Computed values

chalcopyrite AgGaS2 (space group I-42d), at 4 GPa
functional: PBEsol
remark: without LO-TO splitting
highest zone-center phonon: 380 cm⁻¹
measured: AgGaS2 (I-42d) at ambient pressure: highest zone-centre phonon 368.3 cm⁻¹ (E(TO) mode)

PbAl2HfO6 (space group P4/mmm)
functional: r2SCAN+rVV10
elastic constant C13: 129.8 GPa
elastic constant C33: 371.4 GPa
elastic constant C44: 150.6 GPa
Poisson's ratio (Hill average): 0.241
longitudinal speed of sound in a polycrystal: 6.758 km/s
transverse speed of sound in a polycrystal: 3.947 km/s

K2BiAsSnS6 (space group P3)
functional: r2SCAN
hole mass (harmonic mean over directions): 1.067 m_e

FePtNi6 (space group P4/mmm)
functional: PET-OMat-S (machine-learned potential)
lowest optical phonon at the zone centre (negative if imaginary): 116.0 cm⁻¹

CdI2-type HfS2
functional: LDA
bulk modulus: 45 GPa
measured: bulk modulus 31.9 GPa

Ni3HgC (space group Pm-3m)
functional: PBE
bulk modulus: 190 GPa

CdCuSb (space group F-43m), at the lattice parameters of MgCuSb
functional: HSEsol
theoretical band gap: 0.00 eV

MnCl2, two-dimensional (2D) nanosheet, at the lattice parameters of MgCl2
functional: PBE
electron effective mass: 1.37 electron masses

MgGe2SnO5 (space group P3m1)
functional: rVV10
lattice constant a: 3.253 Å
lattice constant c: 14.80 Å
density: 4.508 g/cm³
mean distance to the nearest neighbour: 2.057 Å

SnPbS4 (space group P3m1)
functional: r2SCAN+D3(BJ)
density: 5.306 g/cm³
mean distance to the nearest neighbour: 2.623 Å
lattice constant a: 3.731 Å
lattice constant c: 11.79 Å
mean distance from the Pb site to its 6 nearest neighbours: 2.658 Å

antiperovskite Cr3GaN, (001) plane strained biaxially by -1.2%
functional: PBE
density: 7.262 g/cm³
mean distance to the nearest neighbour: 2.051 Å
shortest distance from Ga to its first shell of neighbours: 2.670 Å
longest distance from Ga to its first shell of neighbours: 2.694 Å
strain normal to the (001) plane: 0.594 %

WMoS4 (space group P-6m2)
functional: r2SCAN+D3(BJ)
remark: without LO-TO splitting
highest zone-center phonon: 474 cm⁻¹

Zn3TlCrO6 (space group R3m)
functional: r2SCAN
magnetic moment: 0.27 μB per atom

GaB2N2P (space group P3m1), under an applied pressure of 15 GPa
functional: LDA
theoretical band gap: 0.33 eV

NaLiTa2O4 (space group P-3m1)
functional: LDA
hole mass (harmonic mean over directions): 0.675 m_e

AuPdSn2 (space group P-3m1), at the lattice parameters of AuCuSn2
functional: PET-OMAD-S (machine-learned potential)
lowest optical phonon at the zone centre (negative if imaginary): 72.44 cm⁻¹

FeCo2Te4 (space group C2/m)
functional: PBE
volume: 19.8 Å³ per atom

KSrCl3 (space group P4/mbm)
functional: PBE
shear modulus (Hill average): 8.84 GPa
Young's modulus (Hill average): 23.21 GPa
elastic constant C11: 26.76 GPa
elastic constant C12: 20.03 GPa
elastic constant C13: 9.52 GPa

SnGe (space group P3m1)
functional: r2SCAN
lattice constant a: 4.333 Å
lattice constant c: 21.42 Å
density: 5.475 g/cm³
mean distance to the nearest neighbour: 2.613 Å
shortest distance from Sn to another atom: 2.650 Å

Cs2MgH2F2 (space group I4/mmm), -3% uniaxial strain parallel to [001]
functional: r2SCAN
theoretical band gap: 4.38 eV

FeNiB2 (space group Amm2), -2.4% uniaxial strain parallel to [010]
functional: LDA
density of states within about 0.2 eV of the Fermi level: 0.496 states/eV per atom
mean Fermi velocity: 2.246 10⁵ m/s
spin polarisation near the Fermi level: 4.98 %
largest spin moment on one atom: 0.354 μB
energy relative to the unstrained cell: 3.333 meV/atom
uniaxial stress, positive in tension: -5.452 GPa

TaSi3C4 (space group Pm), on the lattice of GeSi3C4
functional: PBE
density of states within about 0.2 eV of the Fermi level: 0.331 states/eV per atom

CoNi3Si8 (space group Pmmm), (001) plane strained biaxially by +1%
functional: PET-OMAD-S (machine-learned potential)
energy relative to the unstrained cell: 2.158 meV/atom
mean in-plane stress, positive in tension: 2.650 GPa

GeS (space group R3m), -3% (0001) biaxial strain, out-of-plane dimension fixed
functional: rev-vdW-DF2
mean distance to the nearest neighbour: 2.523 Å
shortest distance from Ge to its first shell of neighbours: 2.523 Å
longest distance from Ge to its first shell of neighbours: 2.523 Å